DFT results

ordered SnS1.25Se0.75 (Cm), neutral Se vacancy (site 2 of 3), supercell size: 24 atoms, reference: pure elements by GGA-PBEsol → energy of formation 1.26 eV
magnesium cadmium zinc oxide MgCdZnO3 (Cm), (010) face, d_slab = 8.3 Å by HSE06@PBE → calculated VBM–CBM gap 2.91 eV
WSSe (P-3m1), sheet, 3 layers by HSE06@PBE → calculated VBM–CBM gap 1.37 eV; vs measured: WSSe (P3m1): optical gap = 1.84 eV (film, 1 layer, photoluminescence band centre)
HfTiSiGeTe8, sheet by PET-MAD-S 1.6+D3(BJ) (machine-learned potential) → heat of formation -0.39 eV atom⁻¹
Ge1 Sb2 Se4, Sb-site Sn (site 2 of 2) in a sheet, 1/8 substitution by vdW-DF-cx (remark: doubtful) → cell spin magnetic moment 0.000 Bohr magnetons, highest spin magnetic moment among all atomic sites 0.000 Bohr magnetons
sodium tantalum nitride NaTaN2 (R-3m), (11-20) face, d_slab = 6.2 Å by GGA-PBEsol → electron affinity 2.41 eV
cobalt copper silicide CoCuSi2 (Pmn2_1) by GGA-PBE → cell length a 3.390 Å, unit cell dimension b 5.210 Å, cell parameter along the c axis 5.693 Å, mass density 5.902 g cm⁻³, mean NN distance 2.294 Å, minimum interatomic distance 2.282 Å
copper nickel oxide CuNi2O4 (Fd-3m), neutral Cu vacancy, supercell size: 28 atoms by revTPSS → density of states within about 0.4 eV of the Fermi energy 0.418 states/eV per atom, near-E_F spin polarization 71.91 %, cell spin magnetic moment 2.935 Bohr magnetons, highest spin magnetic moment among all atomic sites 0.426 Bohr magnetons
Cl6 Cs2 Ge1 Hg1 (Amm2), neutral Cl vacancy (next to 1 Ge and 1 Hg), supercell size: 30 atoms, reference: pure elements by r²SCAN (remark: doubtful: it includes the strain energy of another functional's geometry) → energy of formation 1.92 eV
scandium bismuth iron oxide ScBi2FeO6 (R3), Bi-site Pb (site 1 of 2), 1/6 substitution by GGA-PBE → cell length a 5.683 Å, cell parameter along the c axis 14.14 Å, ⟨d_NN⟩ (dopant site, 6-fold coordination) 2.567 Å, change in average atomic volume -2.858 %
Al2 N1 P1 (R3m), (11-20) face, d_slab = 3.4 Å by GGA-PBEsol → calculated minimum vertical band gap 2.784 eV
ordered Sc0.5In0.25Al0.25N (Pmm2), neutral Al on the In site, supercell size: 32 atoms, reference: pure elements by r²SCAN → energy of formation -2.99 eV
Ni-Ag-In compound NiAgIn3 (P3m1) by MACE-MPA-0 (machine-learned potential) → frequency of the lowest Γ-point optical mode (negative values denote imaginary frequencies) 70.42 cm⁻¹
ZnTe (F-43m), (110) surface, 10.9 Å film by PET-MAD-S 1.6 (machine-learned potential) → surface energy γ 0.35 J/m^2; vs measured: surface energy = 0.56 J/m² ((110) face, fracture energy, fracture experiments)
zirconium tantalum carbide ZrTaC2 (P4/mmm), (110) face, d_slab = 9.1 Å by MACE-MPA-0 (machine-learned potential) → surface energy γ 1.94 J/m^2
alpha-Ti (P63/mmc), (0001) surface, 11.3 Å film by optB88-vdW (remark: doubtful: it includes the strain energy of another functional's geometry) → surface energy γ 2.12 J/m^2; vs measured: Ti (P63/mmc): mean surface energy = 1.7 J/m²
SnSiGe2 (Pmn21), In substituting for Sn, 1 in 8 by PBE+D3(BJ) → density of states within about 0.4 eV of the Fermi energy 0.096 states/eV per atom
MgO (magnesia), (110)-oriented film, thickness ≈ 10 Å, Zn substituted for the outermost Mg by RPBE → ionization energy 5.47 eV
Al1 As1 Ga2 P2 (P3m1), neutral As vacancy, supercell size: 24 atoms, reference: pure elements by SevenNet-l3i5 (machine-learned potential) → energy of formation 3.38 eV
Mg2GaAl3O8 (R-3m), neutral O vacancy (next to 3 Al and 1 Mg), 28-atom cell by GGA-PBEsol → calculated maximum gap around the Fermi energy 2.036 eV, calculated E_LUMO − E_HOMO 2.036 eV
indium gallium aluminum phosphide InGa3Al2P6 (P-4m2), neutral P on the Al site, supercell size: 24 atoms, reference: pure elements by r²SCAN (remark: doubtful: it includes the strain energy of another functional's geometry) → energy of formation 3.50 eV
beryllium cadmium mercury selenide BeCdHgSe3 (P3m1), (11-20) face, d_slab = 8.1 Å by r²SCAN → surface energy γ 0.16 J/m^2
ferroelectric lithium tantalate (R3c), (11-20) face, d_slab = 5.1 Å by rVV10 (remark: doubtful: it includes the strain energy of another functional's geometry) → surface energy γ 1.23 J/m^2
manganese nickel phosphide MnNiP (P-62m), P-site As (next to 6 Mn and 3 Ni), 1/9 substitution by GGA-PBEsol → density of states within about 0.4 eV of the Fermi energy 0.648 states/eV per atom, near-E_F spin polarization -47.93 %, cell spin magnetic moment 20.21 Bohr magnetons, highest spin magnetic moment among all atomic sites 2.226 Bohr magnetons
Pb1 Se1 Sn1 Te1 (R3m), Sn-site In, 1/7 substitution by rVV10 → cell length a 4.488 Å, cell parameter along the c axis 22.07 Å, ⟨d_NN⟩ (dopant site, 6-fold coordination) 3.185 Å, change in average atomic volume -1.712 %
tetragonal iron(II) telluride (P4/nmm), two-dimensional (2D) nanosheet, layer count 1 by PBE+D3(BJ) (remark: doubtful) → density of states within about 0.2 eV of the Fermi energy 0.487 states/eV per atom, near-E_F spin polarization 5.48 %
fluorite-type NbH2 (Fm-3m), neutral Nb vacancy, 48-atom cell by LDA → density of states within about 0.4 eV of the Fermi energy 0.361 states/eV per atom
wurtzite gallium(III) arsenide by SevenNet-l3i5 (machine-learned potential) → heat of formation -0.34 eV atom⁻¹; vs measured: GaAs (cubic, F-43m): formation enthalpy = -72 kJ/mol
orthorhombic germanium monosulfide, two-dimensional (2D) nanosheet, layer count 1 by rev-vdW-DF2 → cleavage energy E_cl 0.51 J/m^2
As2 Ga3 Sb1 (Imm2), (010) face, d_slab = 18.8 Å by PET-OMAD-S (machine-learned potential) → surface energy γ 0.65 J/m^2
ordered In0.75Ga0.25Sb0.75P0.25 (Pm) by GGA-PBEsol → incompressibility 48 GPa
ordered In0.8Ga0.2P0.6Sb0.4 (R3m), (11-20) face, d_slab = 4.3 Å by GGA-PBEsol → calculated minimum vertical band gap 1.642 eV